When Cd4S2SeTe (C2/m, No. 12) is calculated with DFT (LDA), the heat of formation is -0.50 eV per atom.
We ran DFT-PBEsol on Cu2Co (Fm-3m, No. 225) and found that its heat of formation is 0.74 eV per atom.
When Co3ZrSi4 (Pmm2, No. 25) is calculated with DFT-PBE, the heat of formation is -0.38 eV per atom.
We ran LAK on Ba3HfTi2O9 (Pmm2) (remark: doubtful: it includes the strain energy of another functional's geometry) and found that its heat of formation is -3.55 eV per atom.
Experimentally, LiTaO3 (R3c) has a formation enthalpy of -1416 kJ/mol (rhombohedral, powder, 298 K, oxide melt solution calorimetry with thermochemical cycle). When ferroelectric lithium metatantalate is calculated with DFT (LDA) (remark: doubtful: it includes the strain energy of another functional's geometry), the heat of formation is -3.02 eV per atom.
We ran DFT (LDA) on WSi3C4 (P3m1, No. 156) (remark: doubtful: it includes the strain energy of another functional's geometry) and found that its heat of formation is 0.05 eV per atom.
We ran DFT-PBE on InScYN3 (Cmmm, No. 65) (remark: doubtful: it includes the strain energy of another functional's geometry) and found that its heat of formation is -1.05 eV per atom.
When Hf3Zr3N8 (R-3m, No. 166) is calculated with DFT-PBEsol, the heat of formation is -1.68 eV per atom.
As measured, ZrSiO4 (phase not stated) has a formation enthalpy of -2033 kJ/mol (298 K). When ZrSiO4 (Pmc21) is calculated with SCAN (remark: doubtful: it includes the strain energy of another functional's geometry), the heat of formation is -3.29 eV per atom.
Measurements on YAlO3 (perovskite, Pnma) find a formation enthalpy of -1813.4 kJ/mol (298 K). We ran DFT-r2SCAN on cubic perovskite yttrium monoaluminate and found that its heat of formation is -3.58 eV per atom.
When ScAlN2 (I41/amd) is calculated with SCAN (remark: doubtful: it includes the strain energy of another functional's geometry), the heat of formation is -1.70 eV per atom.
We ran DFT-PBE on TiCoNiSi6 (Imm2) (remark: doubtful: it includes the strain energy of another functional's geometry) and found that its heat of formation is -0.33 eV per atom.
When NaBrF2 (R-3m, No. 166) is calculated with PET-MAD-S 1.6 (machine-learned potential), the heat of formation is -1.71 eV per atom.
When Sr3CdFe2O6 (C2/m) is calculated with SCAN (remark: doubtful: it includes the strain energy of another functional's geometry), the heat of formation is -2.20 eV per atom.
When MoAg3 (Fm-3m, No. 225) is calculated with MACE-MPA-0 (machine-learned potential) (remark: not the ground state), the heat of formation is 0.64 eV per atom.
When SrPbO3 (Pnma) is measured, the formation enthalpy is -949.4 kJ/mol (powder, 298.15 K, isoperibol solution calorimetry in 6M HCl). When SrPbO3 (I4/mcm) is calculated with MACE-MPA-0 (machine-learned potential), the heat of formation is -1.86 eV per atom.